Calculated properties

Sr2BiH2 (strontium bismuth hydride) in I4/mmm / DFT (r2SCAN) / formation energy per atom: -0.83 eV/atom
vacancy-ordered double perovskite Rb2ZrCl6 / DFT-PBEsol / volume per atom: 28.7 A^3/atom [experiment: volume = 29.29 Å³/atom (diffraction)]
HfZr3O8 (hafnium zirconium oxide) in P2/m / DFT-PBEsol (remark: without LO-TO splitting) / highest optical phonon frequency at Γ: 773 1/cm
MoCoAl2 in P4/mmm / HISS (remark: not the ground state; doubtful) / volume per atom: 13.1 A^3/atom
intermetallic Ba2ZnAl7 in P-4m2 / SevenNet-0 (machine-learned potential) / formation energy per atom: -0.26 eV/atom
intermetallic CoPt2Al4 in R-3m, ε_biax = +2.4% in the (0001) plane, all other strains zero / MACE-MPA-0 (machine-learned potential) / strain energy: 18.68 meV/atom / average in-plane stress (tensile positive): 7.840 GPa
NaLa2TaO6 in P21/c, +0.75% shear strain between [010] and [100] / hybrid DFT (HSE06) / calculated E_g^dir: 5.905 eV / strain energy: 0.134 meV/atom / tangential stress: 0.412 GPa
intermetallic Cu3Ir4Sn2 in P-3m1 / DFT-PBEsol / formation energy per atom: 0.07 eV/atom
Al5AsSb4 in I-4 / M06-HF / calculated E_g^dir: 5.938 eV
intermetallic ScFeAu4 in P4/mmm / DFT (r2SCAN) / cell parameter a: 3.448 Å / lattice parameter c: 8.695 Å / crystallographic density D_x: 14.27 g/cm³ / ⟨d_NN⟩: 2.796 Å / average distance from Fe to its 10 nearest neighbors: 2.806 Å
In2GaP2As in Cm / hybrid DFT (HSE06) (remark: doubtful: it includes the strain energy of another functional's geometry) / formation energy per atom: -0.38 eV/atom
CaPdCuP2 (calcium palladium copper phosphide) in I-4m2 / PET-OMat-S (machine-learned potential) / lowest zone-center optical phonon frequency (negative if imaginary): 83.49 1/cm
CaNb2O6 (calcium niobium oxide) in C2/m / DFT (r2SCAN) / volume per atom: 13.8 A^3/atom [experiment: CaNb2O6 (Pbcn): volume = 12.41 Å³/atom (diffraction)]
Co2PdPtNi8 in C2/m / DFT (r2SCAN) / D(E) averaged from about 0.4 eV below to about 0.4 eV above E_F: 1.013 states/eV per atom / spin polarisation of the electronic states near the Fermi level: -73.47 % / maximum zone-centre vibrational frequency of the computational cell: 282.8 1/cm / largest local magnetic moment (spin contribution): 2.063 μ_B
Ta6O (tantalum oxide) in C2/m / DFT (r2SCAN) (remark: without LO-TO splitting) / highest optical phonon frequency at Γ: 645 1/cm
TaVSiC3 in P3m1 / DFT (r2SCAN) (remark: without LO-TO splitting) / highest optical phonon frequency at Γ: 764 1/cm